Measurements on CuAlO2 (R-3m) find a bulk modulus of 200 GPa (high-pressure X-ray diffraction). When CuAlO2 (P41212) is calculated with r²SCAN, the incompressibility is 85 GPa.

When Ba16LaCu7TaTe7O48 (P4/mmm) is calculated with r2SCAN+U, the net magnetic moment μ is 0.00 Bohr magnetons per atom.

When CrPaO5 (Pbcm) is calculated with r²SCAN, the volume per atom is 13.4 Å^3/atom.

When LaRhZnSi2 (I-4m2) is calculated with r²SCAN, the ρ is 6.77 g/cm³, the E_compound − E_competing phases is 34 meV/atom, the E_coh is 4.83 eV per atom and the DOS(EF) is 0.44 per eV per atom.

When interstitial He in ScTc4As2 (P42/mnm) is calculated with r²SCAN, the change in total magnetic moment of the cell on adding one He atom is 0.00 μ_B.

We ran r²SCAN on LiCa6LaTi8O24 (Pm) and found that its G is 91 GPa and its Young's modulus is 229 GPa.

When KPt4CdB2(001) (I-42m) (sites: 1) is calculated with the study of adsorption in the RPA (on RPBE's orbitals and r2SCAN's structures), the adsorption energy of CO in the random phase approximation is -0.57 eV.

When Ca12Te4O25 (P1) is calculated with r²SCAN, the G is 50 GPa and the Young's modulus is 131 GPa.